{"compound": "CdSb (cadmium antimonide)", "space_group": "Pbca", "system": "(010) surface, film 8.3 angstroms in thickness", "method": "r2SCAN", "ionization potential [eV]": 4.67}
{"compound": "In3Ga3As5Sb", "space_group": "Cm", "method": "r2SCAN", "calculated gap between filled and empty levels [eV]": 0.000}
{"compound": "NiMoP2", "space_group": "P63/mmc", "system": "(10-10) surface, film 11.6 angstroms in thickness", "method": "r2SCAN", "work function [eV]": 4.96}
{"compound": "CuPt-ordered Ga2PAs", "space_group": "R3m", "system": "(11-20) surface, 8.0 Å film", "method": "HSE06@PBE", "calculated smallest direct gap [eV]": 1.535, "experiment": "GaP0.5As0.5 (alloy, F-43m): smallest direct gap = 2.04 eV (polycrystal, 1e+17 carriers per cm³, 300 K, electroreflectance)"}
{"compound": "GaAl4AsSb4", "space_group": "P1", "method": "HSE06@PBE", "calculated band gap [eV]": 1.39}
{"compound": "trigonal selenium", "system": "neutral interstitial Li, 27 atoms/cell", "method": "PBE", "calculated widest gap near the Fermi level [eV]": 0.962, "calculated gap between filled and empty levels [eV]": 0.000, "experiment": "undoped Se (P3121): band gap = 1.8 eV (298 K)"}
{"compound": "Ti3CrCN3", "space_group": "Cm", "system": "(010) surface, film 7.5 angstroms in thickness", "method": "PBEsol", "magnetic moment [μB/atom]": 0.13}
{"compound": "InGaAsSb", "space_group": "R3m", "system": "neutral Sb-on-Ga antisite, 52 atoms/cell", "method": "PBE", "density of states within about 0.4 eV of the Fermi level [states/eV per atom]": 0.103}
{"compound": "TiNiGe", "space_group": "Pnma", "system": "neutral interstitial H, 24 atoms/cell", "method": "SCAN", "remark": "doubtful: the moment doesn't fit the electron count, so bands are partly filled on this k-mesh", "calculated gap between filled and empty levels [eV]": 0.000}
{"compound": "CdSiO3 (cadmium metasilicate)", "space_group": "R32", "method": "GLLB-SC", "calculated widest gap near the Fermi level [eV]": 3.421, "calculated gap between filled and empty levels [eV]": 3.421, "experiment": "CdSiO3 (P21/c): band gap = 5.1 eV (powder, 10 K, synchrotron UV-VUV luminescence excitation edge)"}
{"compound": "Ni2B", "space_group": "I4/mcm", "system": "(101) surface, 6.4 Å film", "method": "r2SCAN", "density of states within about 0.2 eV of the Fermi level [states/eV per atom]": 0.621}
{"compound": "ScGe2SbSe5", "space_group": "P3m1", "method": "HSE06", "calculated band gap [eV]": 0.97}
{"compound": "Ca2Zr2SO5", "space_group": "Pmn21", "method": "PBE", "mean distance from S to its 3 nearest neighbours [Å]": 2.633}
{"compound": "YFe2Si2", "space_group": "I4/mmm", "system": "(100) surface, film 7.8 angstroms in thickness", "method": "PBE", "remark": "doubtful: it includes the strain energy of another functional's geometry", "surface energy [J/m2]": 2.37}
{"compound": "Li2Mg", "space_group": "Cmcm", "system": "Mg-site Cd, sublattice concentration 1/12", "method": "PBE", "density of states within about 0.4 eV of the Fermi level [states/eV per atom]": 0.478}
{"compound": "CrPtTe2", "space_group": "P-3m1", "method": "PET-OMat-S (machine-learned potential)", "elastic constant C44 [GPa]": 10.02, "Poisson's ratio (Hill average)": 0.415, "longitudinal speed of sound in a polycrystal [km/s]": 3.199, "transverse speed of sound in a polycrystal [km/s]": 1.222, "elastic Debye temperature [K]": 147.5}
{"compound": "Fe2Mn", "space_group": "I4/mmm", "system": "(001) surface, film 15.9 angstroms in thickness", "method": "r2SCAN", "remark": "doubtful", "magnetic moment [μB/atom]": 2.15}
{"compound": "Nb2S3Se", "space_group": "P3m1", "system": "Se-site As, sublattice concentration 1/4", "method": "PBE+D3(BJ)", "lattice constant a [Å]": 3.326, "lattice constant c [Å]": 11.52, "mean distance from the doped site to its 3 nearest neighbours [Å]": 2.620, "change in volume per atom [%]": -1.539}
{"compound": "CsK3Br4", "space_group": "Im-3m", "system": "Br-site Se, 25% Se-doped", "method": "WC", "net spin moment of the cell [μB]": 1, "largest spin moment on one atom [μB]": 0.902}
{"compound": "Y2Sc2InN5", "space_group": "C2/m", "system": "neutral Y-on-Sc antisite, 30 atoms/cell", "method": "PBEsol", "mean outward shift of the defect site's first shell of neighbours [Å]": 0.068, "largest shift of a host atom [Å]": 0.080}
{"compound": "HfZr3N4", "space_group": "R-3m", "system": "Zr-site Sn (site 2 of 2), sublattice concentration 1/12", "method": "PBEsol", "substitution energy [eV]": 6.52}
{"compound": "NbWC2", "space_group": "P4/mmm", "system": "(110) surface, film 6.6 angstroms in thickness", "method": "PET-MAD-S 1.6 (machine-learned potential)", "surface energy [J/m2]": 1.01}
{"compound": "ZrBr", "space_group": "R-3m", "method": "PBE", "remark": "doubtful", "density of states within about 0.2 eV of the Fermi level [states/eV per atom]": 0.199}
{"compound": "LiAlW2O8", "space_group": "P2", "system": "neutral W self-interstitial, 24 atoms per supercell, pure elements as reference", "method": "PBEsol", "remark": "doubtful: it includes the strain energy of another functional's geometry", "formation energy [eV]": 2.39}